crystal & symmetry & case & functional & result & experimental value \\
\hline
Bi$_4$CuPd$_3$Sr$_2$ & P$\bar{4}$m2 & uniaxial [100] strain of -2.4% & optB86b-vdW & density of states within about 0.2 eV of the Fermi level 0.450 states/eV per atom & - \\
La2Rh2PdSn3 & Amm2 & - & DFT-PBEsol & density of states within about 0.2 eV of the Fermi level 0.648 states/eV per atom & - \\
Al & Fm-3m & - & DFT-HSE06 & density of states within about 0.2 eV of the Fermi level 0.296 states/eV per atom; mean Fermi velocity 18.07 10⁵ m/s; energy relative to the Pm-3n structure -92.00 meV/atom; Poisson's ratio (Hill average) 0.371; longitudinal speed of sound in a polycrystal 6.405 km/s; transverse speed of sound in a polycrystal 2.902 km/s & Poisson's ratio 0.34, longitudinal speed of sound 6.42 km/s (approximate), transverse speed of sound 3040 m/s, or 3.04 km/s (298 K, rolled) \\
In3Ag2Co2Sb3 & P3m1 & on the lattice of In3Cu2Co2Sb3 & HSEsol & density of states within about 0.2 eV of the Fermi level 0.295 states/eV per atom & - \\